Calculated properties

- Fe2Ti4CN [P-3m1, no. 164]: DFT (PBE) DOS within ~0.2 eV of EF 0.604 states/eV per atom, spin polarization ratio near the Fermi energy -6.46 %, largest atomic spin magnetic moment 1.088 μ_B
- GaInPSb [Pmm2, no. 25]: PET-OMat-S (machine-learned potential) formation energy from the elements -0.15 eV/atom
- lead magnesium selenide (PbMgSe2) [R-3m, no. 166]: DFT-LDA atomic volume 23.7 Å3/atom
- sodium tantalum niobium oxide (Na2TaNbO6) [R3, no. 146], ε_biax = +1% in the (0001) plane: r2SCAN meta-GGA average electron effective mass 0.73 mₑ
- Ag2Hg intermetallic [P6/mmm, no. 191]: PBE+D3(BJ) atomic volume 18.8 Å3/atom
- scandium hafnium hydride (ScHfH4) [R-3m, no. 166]: DFT (PBE) DOS within ~0.2 eV of EF 0.220 states/eV per atom
- strontium hafnium tin oxide (Sr3HfSnO7) [I4mm, no. 107]: MACE-MPA-0 (machine-learned potential) formation energy from the elements -2.94 eV/atom
- hafnium titanium oxide (Hf3TiO8) [P2/m, no. 10]: revPBE (remark: doubtful: it includes the strain energy of another functional's geometry) formation energy from the elements -3.26 eV/atom
- magnesium aluminum hafnium oxide (MgAl2HfO6) [P4/mmm, no. 123]: r2SCAN+rVV10 computed smallest direct gap 3.684 eV
- tantalum niobium nitride (TaNb5N6) [P-6m2, no. 187]: DFT (PBEsol) atomic volume 10.6 Å3/atom
- zinc-blende GaN, ε_biax = -1.2% in the (110) plane: DFT (PBEsol) (remark: without LO-TO splitting) highest Γ-point phonon frequency 553 cm-1 [experimental value: unstrained GaN (F-43m): highest zone-centre phonon = 552 cm⁻¹]
- Sr2ZrTiO6 [Amm2], at 8 GPa: r2SCAN meta-GGA computed E_gap 3.11 eV
- GeSi7 [Amm2, no. 38], P = 3 GPa: GFN1-xTB (tight binding) lowest ω_opt(Γ) (< 0 if imaginary) 71.42 cm-1
- rubidium copper vanadium nitride (RbCuVN2) [P-4m2, no. 115]: DFT-LDA net magnetic moment μ 0.00 μB/atom
- titanium niobium nitride (Ti4NbN5) [R-3m, no. 166]: DFT (PBEsol) atomic volume 9.5 Å3/atom
- FeIrNi2 intermetallic [P-3m1, no. 164], in the unit cell of FeCoNi2: DFT (PBE) DOS within ~0.2 eV of EF 1.268 states/eV per atom, average vF 2.598 10⁵ m/s, spin polarization ratio near the Fermi energy -22.69 %, largest atomic spin magnetic moment 2.479 μ_B, directionally averaged bare plasma frequency 5.861 eV, free-carrier plasma energy in the ab plane 6.691 eV